Calculated properties

r²SCAN predicts that HfW<sub>2</sub>Mo<sub>9</sub>N<sub>6</sub> [Imm2, No. 44] has a modulus of rigidity (G) of 121 GPa and an E-modulus of 321 GPa.
r²SCAN predicts that CaY<sub>11</sub>Rh<sub>6</sub>Pt<sub>30</sub> [P-3m1, No. 164] has a modulus of rigidity (G) of 78 GPa and an E-modulus of 204 GPa.
LDA predicts that Hf3ZrO6 [Cmm2] has a modulus of rigidity (G) of 143 GPa and an E-modulus of 365 GPa.
Experimentally, Ni3Al (Pm-3m) has a shear modulus of 77 GPa (γ', polycrystalline average) and a Young's modulus of 203.1 GPa (polycrystal, 298 K). r²SCAN gives γ′-trinickel aluminide a modulus of rigidity (G) of 102 GPa and an E-modulus of 261 GPa.
Measurements on SrCO3 (Pnma) find a shear modulus of 31 GPa (Brillouin scattering). r²SCAN+U predicts that calcite-type strontium carbonate has a modulus of rigidity (G) of 22 GPa and an E-modulus of 59 GPa.
Experiment gives Fe2B (tetragonal, I4/mcm) a Young's modulus of 284.39 GPa. r²SCAN predicts that iron hemiboride [P-62m, No. 189] has a modulus of rigidity (G) of 123 GPa and an E-modulus of 309 GPa.
r²SCAN+rVV10 gives Bi<sub>17</sub>Se<sub>2</sub> [R-3m, No. 166] a modulus of rigidity (G) of 12 GPa and an E-modulus of 33 GPa.
r²SCAN predicts that MgHfZr<sub>4</sub>N<sub>6</sub> [C2/m, No. 12] has a modulus of rigidity (G) of 172 GPa and an E-modulus of 419 GPa.
r²SCAN gives genthelvite (Zn<sub>4</sub>Be<sub>3</sub>Si<sub>3</sub>O<sub>12</sub>S) a modulus of rigidity (G) of 59 GPa and an E-modulus of 156 GPa.
r²SCAN gives RbZnHTe [P2<sub>1</sub>/m, No. 11] a modulus of rigidity (G) of 8 GPa and an E-modulus of 20 GPa.
r²SCAN predicts that Co<sub>3</sub>Ni<sub>2</sub>Te [P6<sub>3</sub>/m, No. 176] has a modulus of rigidity (G) of 59 GPa and an E-modulus of 152 GPa.
r²SCAN+rVV10 gives ZrSnO<sub>3</sub> [R-3, No. 148] a modulus of rigidity (G) of 24 GPa and an E-modulus of 60 GPa.